C18H8O2S2 in P21/c / r²SCAN + spin-orbit coupling / r²SCAN energy gap with spin-orbit interaction: 1.31 eV
Li4SeS in P4/mmm / r²SCAN + spin-orbit coupling / r²SCAN energy gap with spin-orbit interaction: 3.37 eV
LuTeBr in Pmmn / r²SCAN + spin-orbit coupling / r²SCAN energy gap with spin-orbit interaction: 1.42 eV
Tl4LiNa3Br8 in R-3m / r²SCAN + spin-orbit coupling / r²SCAN energy gap with spin-orbit interaction: 2.58 eV
ScK3Br6 in P21/c / r²SCAN + spin-orbit coupling / r²SCAN energy gap with spin-orbit interaction: 3.70 eV
AlCs2HF4 in P4/mmm / r²SCAN + spin-orbit coupling / r²SCAN energy gap with spin-orbit interaction: 4.91 eV
Al2Ga4O9 in P-3c1 / r²SCAN + spin-orbit coupling / r²SCAN energy gap with spin-orbit interaction: 4.49 eV
GaCsO2 in Cmce / r²SCAN + spin-orbit coupling / r²SCAN energy gap with spin-orbit interaction: 3.76 eV
HgLiCl3 in Cmc21 / r²SCAN + spin-orbit coupling / r²SCAN energy gap with spin-orbit interaction: 2.40 eV
Zn4CdTe5 in P3m1 / r²SCAN + spin-orbit coupling / r²SCAN energy gap with spin-orbit interaction: 1.18 eV
Cd2LiRb3H8 in P-3m1 / r²SCAN + spin-orbit coupling / r²SCAN energy gap with spin-orbit interaction: 4.17 eV
C12H12Cl2N2O3 in P-1 / r²SCAN + spin-orbit coupling / r²SCAN energy gap with spin-orbit interaction: 2.37 eV
PbMo2O11Se2 in P-1 / r²SCAN + spin-orbit coupling / r²SCAN energy gap with spin-orbit interaction: 2.41 eV
NaTiGeP3O12 in R-3 / r²SCAN + spin-orbit coupling / r²SCAN energy gap with spin-orbit interaction: 3.59 eV
C4H4O2N2 in P21/c / r²SCAN + spin-orbit coupling / r²SCAN energy gap with spin-orbit interaction: 2.09 eV
C5H22B11NSn in P-1 / r²SCAN + spin-orbit coupling / r²SCAN energy gap with spin-orbit interaction: 3.65 eV
CdZnIn4O8 in R3m / r²SCAN + spin-orbit coupling / r²SCAN energy gap with spin-orbit interaction: 0.97 eV
BaTl2O4 in Fd-3m / r²SCAN + spin-orbit coupling / r²SCAN energy gap with spin-orbit interaction: 1.06 eV
In2AgAsSe2 in I-4m2 / r²SCAN + spin-orbit coupling / r²SCAN energy gap with spin-orbit interaction: 0.00 eV
C13H22O2 in Cc / r²SCAN + spin-orbit coupling / r²SCAN energy gap with spin-orbit interaction: 4.04 eV
CuCa2O2I in R-3m / r²SCAN + spin-orbit coupling / r²SCAN energy gap with spin-orbit interaction: 2.57 eV
AlAgTeSe in I212121 / r²SCAN + spin-orbit coupling / r²SCAN energy gap with spin-orbit interaction: 1.49 eV
Ag3RhP2O8 in C2/m / r²SCAN + spin-orbit coupling / r²SCAN energy gap with spin-orbit interaction: 1.58 eV
double perovskite InAgCs2Br6 / r²SCAN + spin-orbit coupling / r²SCAN energy gap with spin-orbit interaction: 0.69 eV [expt.: optical gap 2.36 eV (powder, diffuse reflectance)]